Simulation summary

* Ag4Zn2InGa (Cmmm): DFT-HSE06 lowest optical-branch frequency at the BZ center (negative for an imaginary mode) 35.70 cm⁻¹
* Mg2YSi2 (P4/mmm): HSEsol lowest optical-branch frequency at the BZ center (negative for an imaginary mode) 150.9 cm⁻¹
* bismuth sesquioxide (R-3c): PET-OMat-S+D3(BJ) (machine-learned potential) mean κ_lat (T = 300 K) 2.687 W m⁻¹ K⁻¹, lattice thermal conductivity κ⊥ (normal to c) at 300 K 2.636 W m⁻¹ K⁻¹, κph ∥ c at 300 K 2.788 W m⁻¹ K⁻¹, average lattice thermal conductivity of the isotopically pure crystal at 300 K 2.687 W m⁻¹ K⁻¹
* TaRu5 (P-62m): DFT-r2SCAN room-temperature resistivity 32.8 μΩ·cm
* MgRuAl (Pmmm): PET-OMat-S (machine-learned potential) shear modulus (VRH average) 43.44 GPa, E_VRH 112.8 GPa, Voigt-Reuss-Hill Poisson ratio ν_VRH 0.299, longitudinal acoustic velocity (polycrystalline average) 5.767 km/s, transverse acoustic velocity vT in polycrystalline form 3.090 km/s, Debye temperature from elastic constants 388.2 K
* WTaNbMo3 (Cmm2): DFT-HSE06 average volume per atom 16.2 Å3/atom
* NiIn2 (Fm-3m): vdW-DF3-opt1 DOS within ~0.2 eV of EF 0.434 states/eV per atom, ⟨vF⟩ 9.836 10⁵ m/s
* Bi4As2Se3 (P-3m1): HSE06+D3 unit-cell edge length a 4.156 Å, c-axis lattice parameter 16.75 Å, volumetric mass density 8.103 g/cm³, average nearest-neighbor distance ⟨dNN⟩ 2.876 Å
* Ga2Se2S (Cm), -4.5% biaxial (100) strain at constant perpendicular cell length: rVV10 lowest optical-branch frequency at the BZ center (negative for an imaginary mode) 36.41 cm⁻¹
* discandium carbide (Fd-3m): PET-MAD-S 1.6 (machine-learned potential) formation energy per atom -0.62 eV per atom
* In4Ga3P3As4 (R3m), uniaxially strained by -3% along [0001]: DFT-PBEsol lowest optical-branch frequency at the BZ center (negative for an imaginary mode) 28.68 cm⁻¹
* Mg5TeSe4 (Immm): DFT-r2SCAN formation energy per atom -1.34 eV per atom
* AlS (P63/mmc), at 1.5 GPa: r²SCAN+D3(BJ) (remark: without LO-TO splitting) highest optical phonon frequency at Γ 515 cm⁻¹
* trigermanium tetranitride (I-43d): DFT-r2SCAN formation energy per atom -0.11 eV per atom; vs measured: Ge3N4 (phase not stated): formation enthalpy -68.2 kJ/mol (298 K)
* MgCd2S2Se (Imm2): DFT-HSE06 calculated smallest direct gap 2.393 eV
* α-titanium (P63/mmc): GFN1-xTB (tight binding) average volume per atom 18.2 Å3/atom; vs measured: volume 17.64 Å³/atom (diffraction)